Simulation summary

crystal & space group & experimental value & method & remark & volume [Å³ per atom] \\
\hline
RuCo2NiAl4 & P4/mmm & - & HSE & doubtful & 12.3 \\
LaY2Fe9 & R-3m & - & r²SCAN & - & 16.1 \\
Y3RhPd2InSn2 & Amm2 & - & r²SCAN & - & 21.4 \\
hexagonal ScRbTe2 & P6_3/mmc, No. 194 & - & r²SCAN & - & 34.3 \\
tetragonal MoNb5Ti2 & I4/mmm, No. 139 & - & GGA-PBEsol & - & 16.9 \\
delta-TiH2 & Fm-3m & volume 7.42 Å³/atom (diffraction) & MACE-MPA-0 (machine-learned potential) & - & 7.1 \\
tetragonal Al2Pt2Ba & I4/mmm, No. 139 & - & r²SCAN & - & 21.7 \\
rhombohedral Sr2AsCl & R-3m, No. 166 & - & HSE & - & 31.6 \\